Calculated properties

ilmenite-type ZnSiO3 (space group R-3) (-1.5% uniaxial strain along [1-100]) was studied in rigid-ion Morse (force field) (remark: without LO-TO splitting), where its highest Γ-point phonon frequency equals 926 cm⁻¹.
In the lab, unstrained ZnTe (zinc blende, F-43m) shows a highest zone-centre phonon of 177 cm⁻¹ (single crystal, 300 K, off-resonance Raman). Within optB86b-vdW, hexagonal ZnTe (space group P6_422) (+6.75% [0001]/[1-100] shear strain) (remark: without LO-TO splitting) is found to have a highest Γ-point phonon frequency of 203 cm⁻¹.
Within r²SCAN, orthorhombic Si4GeSn3 (space group Pmm2) (biaxial ε∥ = -0.8%, (010) plane) (remark: without LO-TO splitting) is found to have a highest Γ-point phonon frequency of 431 cm⁻¹.
orthorhombic TlTeS (space group Cmcm) (at 4.5 GPa) was studied in HISS (remark: doubtful: it relaxed to a cell whose proportions differ from the given one's by over 8%; without LO-TO splitting), where its highest Γ-point phonon frequency equals 268 cm⁻¹.